{"compound": "TlIn2Br3", "space_group": "Cmcm", "method": "hybrid DFT (HSE06)", "calculated smallest direct band-gap energy E_g,dir [eV]": 1.99}
{"compound": "AuF2LaO", "space_group": "Pnma", "method": "hybrid DFT (HSE06)", "calculated smallest direct band-gap energy E_g,dir [eV]": 4.10}
{"compound": "KNaO4S", "space_group": "P3m1", "method": "hybrid DFT (HSE06)", "calculated smallest direct band-gap energy E_g,dir [eV]": 7.17}
{"compound": "BrKO6Sb4", "space_group": "P6/mmm", "method": "hybrid DFT (HSE06)", "calculated smallest direct band-gap energy E_g,dir [eV]": 3.88}
{"compound": "magnesium chlorite (Mg(ClO2)2)", "space_group": "P-1", "method": "hybrid DFT (HSE06)", "calculated smallest direct band-gap energy E_g,dir [eV]": 4.23}
{"compound": "RbLa2CuSe4", "space_group": "Cmcm", "method": "DFT (r2SCAN)", "calculated smallest direct band-gap energy E_g,dir [eV]": 1.32}
{"compound": "Na5P3Si", "space_group": "C2/m", "method": "DFT (r2SCAN)", "calculated smallest direct band-gap energy E_g,dir [eV]": 1.52}
{"compound": "calcium cadmium antimonide (Ca2CdSb2)", "space_group": "Cmc21", "method": "hybrid DFT (HSE06)", "calculated smallest direct band-gap energy E_g,dir [eV]": 1.04}
{"compound": "Hg2InSe3I", "space_group": "C2/m", "method": "r²SCAN+rVV10", "calculated smallest direct band-gap energy E_g,dir [eV]": 0.55}
{"compound": "montroydite (HgO)", "space_group": "Pnma", "method": "hybrid DFT (HSE06)", "calculated smallest direct band-gap energy E_g,dir [eV]": 2.96, "calculated SOC-corrected band gap [eV]": 2.52, "experimental value": "band gap 2.2 eV (at an unstated temperature)"}
{"compound": "NaMnAs", "space_group": "P4/nmm", "method": "hybrid DFT (HSE06)", "calculated smallest direct band-gap energy E_g,dir [eV]": 1.83}
{"compound": "Br3Cl2O4Y", "space_group": "C2/m", "method": "hybrid DFT (HSE06)", "calculated smallest direct band-gap energy E_g,dir [eV]": 2.81}
{"compound": "lead chloroiodide (PbICl)", "space_group": "C2/m", "method": "hybrid DFT (HSE06)", "calculated smallest direct band-gap energy E_g,dir [eV]": 2.95}
{"compound": "Ag2SO4", "space_group": "Ccce", "method": "hybrid DFT (HSE06)", "calculated smallest direct band-gap energy E_g,dir [eV]": 3.26}
{"compound": "BrI3OSr3", "space_group": "P-1", "method": "r²SCAN+rVV10", "calculated smallest direct band-gap energy E_g,dir [eV]": 3.89}
{"compound": "O4SeTi", "space_group": "P21/c", "method": "hybrid DFT (HSE06)", "calculated smallest direct band-gap energy E_g,dir [eV]": 3.98}
{"compound": "silver iron selenide (AgFeSe2)", "space_group": "P-4m2", "method": "DFT (r2SCAN)", "calculated smallest direct band-gap energy E_g,dir [eV]": 0.65}
{"compound": "Ta3Co3Sb4", "space_group": "I-43d", "method": "DFT (r2SCAN)", "calculated smallest direct band-gap energy E_g,dir [eV]": 0.82}
{"compound": "Li2TiO3", "space_group": "Immm", "method": "DFT (r2SCAN)", "calculated smallest direct band-gap energy E_g,dir [eV]": 2.80}
{"compound": "AlNaSSe", "space_group": "C2/c", "method": "DFT (r2SCAN)", "calculated smallest direct band-gap energy E_g,dir [eV]": 3.01}
{"compound": "gallium aluminum nitride (GaAl3N4)", "space_group": "P-3m1", "method": "hybrid DFT (HSE06)", "calculated smallest direct band-gap energy E_g,dir [eV]": 5.60, "density [g/cc]": 4.96, "decomposition energy (negative if stable) [meV/atom]": 406, "experimental value": "GaAl3N4 (alloy, P63mc): band gap 5.2 eV (film, doped, 295 K, photoluminescence)"}
{"compound": "BaGaSbO", "space_group": "P63mc", "method": "hybrid DFT (HSE06)", "calculated smallest direct band-gap energy E_g,dir [eV]": 1.61, "calculated SOC-corrected band gap [eV]": 1.39}
{"compound": "Ca4GeS4Se", "space_group": "I4", "method": "hybrid DFT (HSE06)", "calculated smallest direct band-gap energy E_g,dir [eV]": 2.80, "density [g/cc]": 3.13}
{"compound": "mercury platinum oxide (HgPtO2)", "space_group": "C2/m", "method": "hybrid DFT (HSE06)", "calculated smallest direct band-gap energy E_g,dir [eV]": 2.36}